Computed values

Cd2Ta2O7 in Fd-3m | DFT-PBEsol | average volume per atom: 12.8 Å^3/atom [lab value: volume = 12.71 Å³/atom (diffraction)]
BaCaO6Ti2 in Fm-3m, no. 225 | MACE-MPA-0+D3(BJ) (machine-learned potential) | average volume per atom: 12.2 Å^3/atom
Al4NPSb2 in R3m, no. 160 | PET-OMat-S (machine-learned potential) | average volume per atom: 22.1 Å^3/atom
Li2Mg in Cmcm, no. 63 | PET-OMat-S (machine-learned potential) | average volume per atom: 20.3 Å^3/atom
AgPd in P3m1, no. 156, biaxial ε∥ = -2.4%, (11-20) plane | AM05 | average volume per atom: 15.3 Å^3/atom
FeLiO8S2 in C2/m, no. 12 | DFT-PBEsol | average volume per atom: 11.5 Å^3/atom
ThCr2Si2-type As2BaRh2, +1% uniaxial strain parallel to [100] | DFT-r2SCAN | average volume per atom: 21.5 Å^3/atom
AgLi2P in P6_3/mmc, no. 194, pressurized to 3 GPa | MACE-MPA-0 (machine-learned potential) | average volume per atom: 15.0 Å^3/atom